evGW0@r2SCAN gives beta-GaSe (space group P63/mmc) a theoretical band gap of 2.15 eV. Experimentally, it has a band gap of 2.0 eV.